Compound, Space group, Case, Theory, Remark, Result, expt.
Sn2TiSr3O9, P-3m1, -, AM05, -, conduction-band effective mass 0.54 m_0, -
Zn5BeS4Se2, P3m1, -, HSE06 hybrid DFT, -, conduction-band effective mass 0.20 m_0, -
SnIn2CuSr, I4mm, -, GGA-PBEsol, -, DOS near EF (about ±0.2 eV) 0.265 states/eV per atom; Voigt–Reuss–Hill shear modulus 27.62 GPa; Young's modulus E in the Hill approximation 70.85 GPa; second-order elastic constant C11 78.96 GPa; second-order elastic constant C12 38.42 GPa; second-order elastic constant C13 40.41 GPa, -
Al4V4NbTa3, Pmm2, -, GGA-PBEsol, -, volume 15.2 A^3/atom, -
RhNaK2H6, P-3m1, -, GGA-PBEsol, -, static dielectric constant 6.1, -
SrV2O6, C2/m, at 4 GPa, r2SCAN meta-GGA, without LO-TO splitting, highest-frequency Γ mode without LO–TO splitting 928 cm-1, -
InPdIrHf, F-43m, -, HSE06 hybrid DFT, -, calculated VBM–CBM gap 0.00 eV, -
Al4TiY, F-43m, same cell size and shape as YScAl4, r2SCAN meta-GGA, -, average nearest-neighbor distance 2.877 angstrom; avg. NN distance at the Ti site (16 neighbors) 3.232 angstrom, -
Ga3AlN3P, Cm, -, r2SCAN meta-GGA, -, lattice parameter along the a axis 12.33 angstrom; cell length b 3.335 angstrom; unit-cell parameter c 5.754 angstrom; volumetric mass density 4.869 g/cm^3; average nearest-neighbor distance 1.995 angstrom; β (conventional cell) 117.0 degrees, -
SnW2Ti, Ama2, -, vdW-DF3-opt1, doubtful: it includes the strain energy of another functional's geometry, formation energy per atom 0.00 eV per atom, -
NiCrBaAs2, I-4m2, at p = 16 GPa, r2SCAN meta-GGA, -, lattice parameter along the a axis 3.799 angstrom; unit-cell parameter c 12.34 angstrom; volumetric mass density 7.418 g/cm^3; average nearest-neighbor distance 2.508 angstrom; shortest Ni–neighbor distance in the first coordination shell 2.336 angstrom; d_max from Ni to its first coordination shell 2.336 angstrom, -
AlIn3, P63/mmc, -, rev-vdW-DF2, doubtful: it includes the strain energy of another functional's geometry, formation energy per atom 0.13 eV per atom, -
GaAlCu4S6, Cm, -1.2% (001) biaxial strain, r2SCAN+D4, -, volume 17.7 A^3/atom, -
Ga4InAuY, P4/mmm, -, HSE03+SOC, -, calculated VBM–CBM gap 0.00 eV, -
Al2CuAgO4, P-6m2, -, MACE-MPA-0 (machine-learned potential), without LO-TO splitting, highest-frequency Γ mode without LO–TO splitting 732 cm-1, -
Ni5GeSn, P4/mmm, -, PET-OMat-S (machine-learned potential), -, second-order elastic constant C44 80.40 GPa; Poisson's ratio (Voigt–Reuss–Hill average) 0.329; polycrystalline P-wave velocity 5.131 km s⁻¹; transverse sound velocity vt of the polycrystalline aggregate 2.589 km s⁻¹; Debye temperature from elastic wave velocities 364.4 K, -
AlBAs2, R3m, +2% biaxial strain in the (0001) plane, GGA-PBEsol, without LO-TO splitting, highest-frequency Γ mode without LO–TO splitting 630 cm-1, -
Mg2C3, C2/m, -, HSEsol, -, calculated VBM–CBM gap 2.40 eV, -
InZr2C, R3m, same cell size and shape as Nb2InC, GGA-PBEsol, -, basal-plane ρe-ph at 300 K 9.815 μΩ cm; phonon-limited resistivity along the c axis at 300 K 56.63 μΩ cm; e-ph coupling constant 0.167; average distance an electron travels between collisions at 300 K 14.50 nm, -
Mg4Au4Al3Ga, P-43m, -, HSE06 hybrid DFT, -, DOS near EF (about ±0.4 eV) 0.337 states/eV per atom, -
beta-SeO2, -, -1.6% (001) biaxial strain, TPSS, -, calculated VBM–CBM gap 3.98 eV, -
Ag2SrGeSi, Fmm2, -, r2SCAN meta-GGA, -, volume 20.8 A^3/atom, -
Sc3Ru2Cu, Cmmm, -, PET-OMat-S (machine-learned potential), without LO-TO splitting, highest-frequency Γ mode without LO–TO splitting 248 cm-1, -
TiZrHfS6, P312, -, r2SCAN+rVV10, doubtful: it includes the strain energy of another functional's geometry, formation energy per atom -1.76 eV per atom, -
Ag3Mo, Pmmm, -, SG4, -, lowest ω_opt(Γ) (< 0 if imaginary) 65.14 cm-1, -
AlAu2Mg, P4/mmm, -, DFT-LDA, -, formation energy per atom -0.55 eV per atom, -
3R-WS2, R3m, -0.5% [11-20] uniaxial strain, r2SCAN+rVV10, -, volume 18.0 A^3/atom, unstrained WS2 (R3m): volume 17.74 Å³/atom (diffraction)
TiSiO4, P63mc, -, GGA-PBEsol, -, average electronic part of the relative permittivity 2.595; isotropically averaged refractive index n(λ → ∞) 1.611; optical birefringence (extraordinary minus ordinary) 0.004, -
Cu3Fe2, I4/mmm, -, BLYP, -, DOS near EF (about ±0.2 eV) 0.740 states/eV per atom; spin polarization around the Fermi energy -58.35 %; maximum local spin moment 2.657 Bohr magnetons, -
Pd4SrO8, R-3m, -, PBEsol+DMFT, -, calculated VBM–CBM gap 0.74 eV, -
ScBiO3, R3c, -, PET-OMAD-S (machine-learned potential), -, Voigt–Reuss–Hill shear modulus 44.77 GPa; Young's modulus E in the Hill approximation 117.4 GPa; second-order elastic constant C11 199.8 GPa; second-order elastic constant C12 110.3 GPa; second-order elastic constant C13 56.91 GPa; second-order elastic constant C33 129.8 GPa, -
Ti2RuAgAl2, P-6m2, -, PET-OMAD-S (machine-learned potential), -, formation energy per atom -0.35 eV per atom, -